Computed values

Within r2SCAN, La5AlSi2O13 (Pm) is found to have an atomic volume of 14.2 Å3/atom.
Within r2SCAN+rVV10, In2TeS2 (I41md) is found to have an atomic volume of 31.0 Å3/atom.
SiTa (Cmcm, no. 63) was studied in r2SCAN, where its atomic volume equals 15.1 Å3/atom.
GaO₄ScZn (R3m, no. 160) was studied in r2SCAN, where its atomic volume equals 11.3 Å3/atom.
La₃S₆Sb (P2₁, no. 4) was studied in r2SCAN+rVV10, where its atomic volume equals 26.9 Å3/atom.
Within r2SCANh, AgAs₁₆Be₇Sn₈ (I4̄, no. 82) is found to have an atomic volume of 22.6 Å3/atom.
Within HSE06+D3, Ga₃₆Se₃₅Te (P3m1, no. 156) is found to have an atomic volume of 23.8 Å3/atom.
Within r2SCAN, Cs2RbYF6 (Fm-3m) is found to have an atomic volume of 22.5 Å3/atom. Measurements on it find a volume of 22.29 Å³/atom (diffraction).